Simulation summary

Formula & Space group & Case & Functional & Calculated band gap [eV] & lab value \\
\hline
Ca$_{4}$Sn$_{9}$Te$_{13}$ (calcium tin telluride) & I4/m & - & HSE06 & 1.00 & - \\
N$_{4}$NaSrTaTi & P4/nmm & - & r2SCAN & 0.66 & - \\
Li$_{10}$Mg$_{9}$Ta$_{4}$O$_{24}$ (lithium magnesium tantalum oxide) & P1 & - & r2SCAN & 4.66 & - \\
BeZnAsI & Pna21 & - & HSE06 & 2.99 & - \\
BaPbO$_{2}$ (barium lead oxide) & P2$_{1}$/c & - & HSE06 & 2.87 & - \\
Cu$_{2}$LiPS$_{4}$ & Pmn2$_{1}$ & - & HSE06 & 2.88 & - \\
S$_{2}$SeZn$_{3}$ & Imm2 & start: r²SCAN & GW (G0W0 from r2SCAN) & 3.27 & - \\
Ti$_{3}$Fe$_{3}$AlSb$_{3}$ (titanium iron aluminum antimonide) & Imm2 & - & HSE06 & 1.28 & - \\
Ga$_{2}$Al$_{4}$O$_{9}$ (gallium aluminum oxide) & C2/m & - & DD-RSH-CAM with spin-orbit coupling & 7.36 & - \\
FGaO & Pmmn & - & G0W0 with spin-orbit coupling & 5.76 & - \\
BiGa2AsO6 & R3 & - & DD-r2SCANH with spin-orbit coupling & 5.20 & - \\
Cd$_{2}$In$_{2}$Se$_{5}$ (cadmium indium selenide) & R3m & - & HSE06 & 0.55 & - \\
MgTi6N8 & Fm-3m & - & r2SCAN & 0.00 & - \\
LiInO2 & I41/amd & - & DD-r2SCANH with spin-orbit coupling & 4.60 & optical gap 4.0 eV (from a Tauc plot, at an unstated temperature, by diffuse reflectance, on a powder) \\
OI-hafnia & - & - & HSE06 & 5.96 & HfO2 (monoclinic, P21/c): band gap 5.7 eV \\
LiSr2Zn2GaN4 & Cm & - & HSE06 & 2.15 & - \\
IPbSbSeTe & R$\bar{3}$m & - & HSE06 & 0.85 & - \\
inverse trirutile Cr$_{2}$O$_{6}$W & - & - & HSE06 & 2.83 & - \\
intermetallic ZrAu & P4/nmm & - & LDA & 0.00 & - \\
Rb2Na4Ba6Sr3Te12 & P-3m1 & - & rev-vdW-DF2 & 1.87 & - \\
rubidium niobate & P2/c & - & HSE06 & 5.11 & - \\
CrAlSb$_{2}$ (chromium aluminum antimonide) & Imm2 & - & HSE06+D3 & 0.00 & - \\
BiReO5 & P-1 & - & HSE06 & 3.38 & - \\
Cd$_{2}$(C$_{4}$H$_{3}$O$_{2}$N$_{2}$)$_{2}$(C$_{2}$O$_{4}$)·2H$_{2}$O & P2$_{1}$/c & - & HSE06 & 4.42 & - \\
Pt7RhO15Cl & R3 & - & B3LYP & 1.06 & - \\
BrCdI$_{3}$InLi & Pnma & - & HSE06 & 2.59 & - \\
O$_{48}$Pb$_{16}$TeTi$_{12}$Zr$_{3}$ & I4mm & - & r2SCANh & 2.87 & - \\
CoGa$_{2}$Nb$_{9}$O$_{48}$Sc$_{9}$Ta$_{3}$ & P2 & - & HSE06 & 4.11 & - \\
LiGdCl$_{4}$ (lithium gadolinium chloride) & I4$_{1}$/a & - & HSE06 & 5.80 & - \\
B$_{4}$Ba$_{5}$F$_{2}$O$_{12}$Zn$_{2}$ & C2/c & - & HSE06 & 5.49 & - \\
hafnium nitride chloride & R$\bar{3}$m & - & HSE06 & 3.20 & band gap 3.5 eV (β, indirect, approximate) \\
Sr$_{2}$BiI (strontium bismuth iodide) & R$\bar{3}$m & - & HSE06 & 1.56 & - \\